Calculated properties

formula & space group & case & functional & remark & result & experiment \\
\hline
LaGa & C2/c & Si substituting for Ga, 1 in 14 & DFT (PBEsol) & - & energy of substitution -0.47 eV & - \\
ordered Sn$_{0.3}$Ge$_{0.1}$Si$_{0.6}$ & No. 8 & neutral germanium-on-silicon antisite defect (site 1 of 6), 30-atom simulation cell, with respect to the elemental phases & DFT (PBEsol) & - & defect formation energy -0.10 eV & - \\
ordered Si$_{0.5}$Ge$_{0.125}$Sn$_{0.375}$ & No. 156 & neutral germanium vacancy, 32-atom simulation cell, with respect to the elemental phases & SevenNet-0 (machine-learned potential) & - & defect formation energy 0.28 eV & - \\
Pt$_{4}$LaGe$_{12}$ & No. 204 & neutral interstitial hydrogen, 34-atom simulation cell, with respect to the elemental phases & DFT (PBEsol) & - & defect formation energy 0.26 eV & - \\
WRh5 & Amm2 & (010) surface, 4.1 Å film & DFT (PBEsol) & - & workfunction 4.57 eV & - \\
LiScPdSn & F-43m & neutral Sn vacancy, 32-atom cell, from the pure elements & TM & doubtful: it includes the strain energy of another functional's geometry & defect formation energy 4.38 eV & - \\
Al$_{3}$ZnBa & No. 107 & neutral aluminum vacancy (4-fold site), 45 atoms per supercell & HSE03 & - & mean density of states in a window of roughly ±0.4 eV centred on E$_{F}$ 0.312 states/eV per atom & - \\
3R-GaSe & - & substitutional calcium impurity at the gallium site (site 1 of 2), sublattice concentration 1/14 & r2SCAN+rVV10 & - & theoretical largest energy gap near the Fermi level 0.987 eV; theoretical E$_{LUMO}$ − E$_{HOMO}$ 0.000 eV & undoped GaSe (R3m): band gap = 2.1 eV (Photoluminescence) \\
AgTiZr(110) surface & No. 129 & slab thickness = 9.8 Å & DFT-LDA & - & mean density of states in a window of roughly ±0.2 eV centred on E$_{F}$ 1.261 states/eV per atom & - \\
CoRhScSi$_{2}$ & No. 119 & - & optPBE-vdW & doubtful: it includes the strain energy of another functional's geometry & ΔE$_{f}$ -0.82 eV per atom & - \\
Ta2WMo6 & C2/m & - & r2SCAN meta-GGA & - & ΔE$_{f}$ -0.10 eV per atom & - \\
FeNaCs$_{2}$Cl$_{6}$ & No. 139 & substitutional sulfur impurity at the chlorine site, sublattice concentration 1/18 & r2SCAN meta-GGA & - & total magnetization of the cell 14 μ_B; maximum local spin moment 4.068 μ_B & - \\
NbZrNO$_{3}$ & No. 4 & - & r2SCAN meta-GGA & - & ΔE$_{f}$ -2.81 eV per atom & - \\
Nb$_{2}$O$_{2}$F$_{3}$ & No. 15 & substitutional chlorine impurity at the oxygen site, sublattice concentration 1/8 & DFT (PBEsol) & - & energy of substitution 3.62 eV & - \\
KNa2VSe4 & - & (100) film, about 11 Å thick (on the ordered crystal's own axes), with Te for the outermost Se & DFT (PBEsol) & - & valence band maximum below the vacuum level 5.43 eV & - \\
InTi$_{5}$ & No. 38 & - & DFT-LDA & - & mean density of states in a window of roughly ±0.2 eV centred on E$_{F}$ 1.280 states/eV per atom & - \\
CuBaTeO$_{6}$(11$\bar{2}$0) surface & No. 149 & slab thickness = 10.3 Å & DFT (PBEsol) & - & mean density of states in a window of roughly ±0.2 eV centred on E$_{F}$ 0.719 states/eV per atom & - \\
Al$_{4}$Ru$_{3}$Pt & No. 123 & - & MVS & - & mean density of states in a window of roughly ±0.4 eV centred on E$_{F}$ 0.548 states/eV per atom & - \\
ordered CdTe$_{0.125}$Se$_{0.5}$S$_{0.375}$ & No. 156 & - & Stillinger-Weber (force field) & - & average volume per atom 27.3 Å³ per atom & - \\
Ag$_{2}$BaTe$_{2}$(010) surface & No. 62 & slab thickness = 9.2 Å & HSE06 hybrid DFT & - & theoretical direct gap E$_{g}$,dir 1.871 eV & - \\
In5PAs2Sb2 & Imm2 & - & PET-OMat-S (machine-learned potential) & - & lowest ω$_{opt}$(Γ) (< 0 if imaginary) 38.21 cm⁻¹ & - \\
Ga$_{4}$Rh$_{3}$ & No. 166 & substitutional gold impurity at the rhodium site (14-fold site), sublattice concentration 1/12 & PET-MAD-S 1.6 (machine-learned potential) & - & energy of substitution 1.37 eV & - \\
InLa$_{2}$Ge(010) surface & No. 38 & slab thickness = 13.9 Å & r2SCAN+SOC & - & mean density of states in a window of roughly ±0.2 eV centred on E$_{F}$ 0.973 states/eV per atom & - \\
W$_{5}$V$_{2}$C$_{2}$N$_{5}$ & No. 156 & - & DFT (PBEsol) & - & elastic stiffness c33 859.1 GPa; elastic stiffness c44 207.9 GPa; ν$_{H}$ 0.238 & - \\
V6RuCo & Pm-3 & Ni substituting for Co, 1 in 4 & DFT (PBEsol) & - & energy of substitution 0.13 eV & - \\
ordered In$_{1.5}$Ga$_{1.5}$Se$_{4}$ & No. 166 & neutral gallium-on-selenium antisite defect (next to 2 Ga and 2 In), 28 atoms per supercell & HSE06 hybrid DFT & - & mean density of states in a window of roughly ±0.4 eV centred on E$_{F}$ 0.132 states/eV per atom & - \\
SnTaS$_{4}$ & No. 12 & sheet, 1-layer slab & HSE06+D3(BJ) & - & theoretical E$_{g}$ 0.00 eV & - \\
Bi$_{2}$MgTe$_{4}$ & No. 166 & neutral tellurium-on-bismuth antisite defect, 28 atoms per supercell & r2SCAN+D3(BJ) & - & average nearest-neighbor outward relaxation at the defect site 0.080 Å; largest host-atom relaxation distance 0.190 Å & - \\
CaH$_{2}$PbO$_{2}$Br$_{2}$ & No. 8 & substitutional tellurium impurity at the bromine site (site 2 of 2), sublattice concentration 1/8 & DFT (PBEsol) & - & energy of substitution 2.92 eV & - \\
ScZrSi & P4/nmm & (100) surface, 8.0 Å film & SOGGA & - & workfunction 3.35 eV & - \\
Rh$_{7}$Ba$_{3}$B$_{2}$ & No. 12 & - & rev-vdW-DF2 & - & mean density of states in a window of roughly ±0.4 eV centred on E$_{F}$ 0.967 states/eV per atom & - \\
TaLaGe(100) surface & No. 129 & slab thickness = 6.1 Å & HSE06 hybrid DFT & doubtful: it includes the strain energy of another functional's geometry & surface energy γ 1.66 J m-2 & - \\